With WC, we obtain for gold (Fm$\bar{3}$m) a mean density of states in a window of roughly ±0.2 eV centred on E$_{F}$ of 0.284 states/eV per atom and a Fermi velocity averaged over the Fermi surface of 13.34 10⁵ m/s. With r²SCAN, we obtain for BaBiFS$_{2}$ (P4/nmm) (remark: doubtful: it includes the strain energy of another functional's geometry) an enthalpy of formation of -1.98 eV/atom. With PET-OMat-S (machine-learned potential), we obtain for AgRu (Cmmm) an enthalpy of formation of 0.62 eV/atom. With r²SCAN+D3(BJ), we obtain for Nb$_{3}$Se$_{7}$TeW (P3m1) (+1.5% (0001) biaxial strain) a calculated bandgap of 0.00 eV. Calculations on NiPdSi2 (P21) (+4.5% biaxial strain in the (100) plane) with r²SCAN (remark: doubtful) yield a strain energy of 10.98 meV per atom and a mean in-plane normal stress in the tension-positive convention of 0.834 GPa. With PET-OMat-S (machine-learned potential), we obtain for Al$_{4}$TaTi (F222) (remark: without LO-TO splitting) a highest-frequency Γ mode without LO–TO splitting of 338 1/cm. Calculations on As$_{3}$NbPTa$_{3}$ (C2) (+2.4% (001) biaxial strain) with PBE yield a V/N of 17.9 Å3/atom. With PBEsol, we obtain for BiTe$_{3}$ (R3m) a V/N of 31.5 Å3/atom. With PBE+SOC, we obtain for GeSiTi$_{2}$ (Pmmm) (+0.5% (001) biaxial strain) a mean density of states in a window of roughly ±0.2 eV centred on E$_{F}$ of 0.603 states/eV per atom. With LDA (VWN), we obtain for AuBiH$_{4}$ (Cmmm) (under 4 GPa) a mean density of states in a window of roughly ±0.2 eV centred on E$_{F}$ of 0.222 states/eV per atom. Calculations on CaO$_{6}$PbZr$_{2}$ (I$\bar{4}$2m) (keeping the SrPbZr$_{2}$O$_{6}$ lattice) with PBEsol yield a directional harmonic mean hole mass ⟨1/m$_{h}$*⟩⁻¹ of 1.347 mₑ. Experiment gives GaP (P63mc) a = 3.842, c = 6.335 Å (nanostructure, synchrotron X-ray diffraction). Experiment gives unstrained GaP (cubic -43m, F-43m) a density of 4130 kg/m³, or 4.13 g/cm³. Calculations on hexagonal gallium(III) phosphide (+2% (10$\bar{1}$0) biaxial strain) with PBEsol yield a length of lattice vector c of 6.441 Å, a density of 4.047 g/cm^3, a mean nearest-neighbor separation of 2.358 Å, a min. Ga–1NN distance of 2.358 Å, a maximum distance from Ga to its first-shell neighbors of 2.398 Å and a strain component in the direction normal to (10$\bar{1}$0) of -1.041 %. With PBE, we obtain for Cd$_{2}$GaNi$_{3}$ (P4/mmm) a V/N of 14.4 Å3/atom. Calculations on NiAgCu2 (I-4m2) with SCAN yield a mean density of states in a window of roughly ±0.2 eV centred on E$_{F}$ of 0.455 states/eV per atom and a Fermi velocity averaged over the Fermi surface of 5.942 10⁵ m/s. Calculations on Cl$_{4}$Li$_{2}$Mn (Fmmm) (-1.5% (001) biaxial strain) with PBE yield a lattice constant a of 7.156 Å, a cell parameter along the b axis of 7.158 Å, a length of lattice vector c of 10.64 Å, a density of 2.566 g/cm^3, a mean nearest-neighbor separation of 2.515 Å and a min. Li–1NN distance of 2.536 Å. Calculations on δ-tungsten mononitride (P$\bar{6}$m2) with TPSS yield a mean density of states in a window of roughly ±0.2 eV centred on E$_{F}$ of 0.521 states/eV per atom and a Fermi velocity averaged over the Fermi surface of 7.032 10⁵ m/s. Calculations on silver manganese phosphate (P$\bar{1}$) with PBE+U yield a net magnetic moment μ of 0.00 Bohr magnetons per atom. With PBE, we obtain for C$_{2}$SiW (P$\bar{4}$m2) a calculated bandgap of 0.00 eV. Calculations on H$_{2}$KNa (P4/mmm) ([110]–[001] shear strain: +3%) with RPBE+D3 (remark: without LO-TO splitting) yield a highest-frequency Γ mode without LO–TO splitting of 760 1/cm. In experiments on Pt (Fm-3m), the volume is 15.08 Å³/atom (diffraction). With optB88-vdW, we obtain for hcp Pt (P63/mmc) a V/N of 15.9 Å3/atom. Calculations on TlAlH4 (I-4m2) with PBE yield a directional harmonic mean hole mass ⟨1/m$_{h}$*⟩⁻¹ of 0.979 mₑ. Calculations on WRe (Cmmm) (+2% biaxial strain in the (100) plane) with r²SCAN yield a mean density of states in a window of roughly ±0.2 eV centred on E$_{F}$ of 0.787 states/eV per atom, a Fermi velocity averaged over the Fermi surface of 7.025 10⁵ m/s, a strain energy of 17.57 meV per atom and a mean in-plane normal stress in the tension-positive convention of 8.961 GPa. Calculations on Mo$_{2}$N$_{3}$Ti (P$\bar{6}$m2) with PET-OMat-S (machine-learned potential) yield an enthalpy of formation of -0.83 eV/atom. Experiment gives Na3Sb (P63/mmc) a formation enthalpy of -212.5 kJ/mol, or -0.5506 eV/atom (solution calorimetry in 1 M HCl). Calculations on sodium antimonide (Pmm2) with r²SCAN (remark: doubtful: it includes the strain energy of another functional's geometry) yield an enthalpy of formation of -0.30 eV/atom. Experimentally, Al2O5Si (Pnnm) has a band gap of 9.2 eV (andalusite, 300 K, normal-incidence specular reflectance). With PBE0@PBE, we obtain for Al$_{2}$O$_{5}$Si (Pnnm) a calculated minimum direct band gap of 7.612 eV. With r²SCAN, we obtain for Ti4CoAlN2 (P-6m2) (at 3 GPa) a V/N of 12.1 Å3/atom. With MACE-MPA-0 (machine-learned potential), we obtain for Al$_{2}$FeO$_{6}$Ru (R3) an incompressibility of 180 GPa. Calculations on SbSeTeY (R3m) with PBE yield a mean density of states in a window of roughly ±0.2 eV centred on E$_{F}$ of 0.459 states/eV per atom and a Fermi velocity averaged over the Fermi surface of 4.037 10⁵ m/s. Measurements on unstrained TlCl (Pm-3m) find a density of 7 g/cm³ (288 to 298 K). Calculations on TlCl (Cmcm) (+0.5% biaxial strain in the (100) plane) with PBEsol yield a lattice constant a of 4.169 Å, a cell parameter along the b axis of 11.94 Å, a length of lattice vector c of 4.687 Å, a density of 6.826 g/cm^3, a mean nearest-neighbor separation of 2.952 Å and a min. Tl–1NN distance of 2.952 Å. When BN (hexagonal (layered), P63/mmc) is measured, the smallest direct gap is 6.42 eV (film, 300 K, photocurrent excitation spectroscopy). Calculations on w-boron nitride (P6$_{3}$mc) (+1.5% [0001] uniaxial strain, lateral dimensions fixed) with PBE yield a calculated minimum direct band gap of 7.971 eV. With PBEsol, we obtain for C$_{3}$TaV$_{2}$ (P$\bar{6}$m2) a mean density of states in a window of roughly ±0.4 eV centred on E$_{F}$ of 0.565 states/eV per atom. Calculations on Ge$_{2}$Si$_{3}$ (R3m) (+2.4% (0001) biaxial strain) with MACE-MPA-0 (machine-learned potential) yield a strain energy of 13.22 meV per atom and a mean in-plane normal stress in the tension-positive convention of 3.921 GPa.